First-principles data

rutile NiF2 [P42/mnm], +0.8% biaxial strain in the (001) plane; PET-OMat-S (machine-learned potential); volume 11.6 Å^3/atom; vs lab value: unstrained NiF2 (P42/mnm): volume 11.12 Å³/atom (diffraction)
Ca2ZrSnO6 [P4/mmm, no. 123], at 7.5 gigapascals; PET-MAD-S 1.6+D3(BJ) (machine-learned potential); volume 12.8 Å^3/atom
In2Al2As3Sb [R3m, no. 160]; SevenNet-0 (machine-learned potential); volume 27.9 Å^3/atom
WN [P63/mmc], -3% biaxial strain in the (0001) plane; PET-OMat-S (machine-learned potential); volume 9.9 Å^3/atom; vs lab value: unstrained WN (P-6m2): volume 10.23 Å³/atom (diffraction)
Ti4H5 [P-42m, no. 111], under biaxial strain of +3% in the (001) plane; CHGNet 0.3.0 (machine-learned potential); volume 9.1 Å^3/atom
Pb3CGe2 [P3m1]; PET-OMat-S (machine-learned potential); volume 28.7 Å^3/atom
MnNi2Ge2 [Cmcm], -3% biaxial strain in the (100) plane; PET-MAD-S 1.6 (machine-learned potential); volume 13.2 Å^3/atom
Sr3ZrHfTiO9 [Amm2, no. 38]; PET-OMAD-S (machine-learned potential); volume 13.2 Å^3/atom
Ir4SiGe3 [R3, no. 146]; SevenNet-l3i5 (machine-learned potential); volume 15.1 Å^3/atom
WMo2SnSe8 [P-6m2, no. 187]; PBE+D3(BJ); volume 20.9 Å^3/atom
Sr2TiSnO6 [I4/m, no. 87]; LDA; volume 12.2 Å^3/atom
Ta2Si2CGe3 [Cmm2, no. 35]; LDA (remark: doubtful: the cell's symmetry or starting geometry may have kept it from a lower structure); volume 15.7 Å^3/atom
SnPtS4 [P3m1, no. 156], under biaxial strain of +1.6% in the (0001) plane; PBE+D3(BJ); volume 20.8 Å^3/atom
Cu2ZnSnSe4 (CZTSe) [I-42m, no. 121], under biaxial strain of +2.4% in the (001) plane; PET-OMat-S+D3(BJ) (machine-learned potential); volume 23.2 Å^3/atom; vs lab value: unstrained Cu2ZnSnSe4 (I-42m): volume 22.93 Å³/atom (diffraction)
CsGeI2Br [Pmmm]; PBE; volume 40.8 Å^3/atom
VZn2Al [P4/mmm, no. 123], under biaxial strain of -2% in the (100) plane; PBE; volume 13.8 Å^3/atom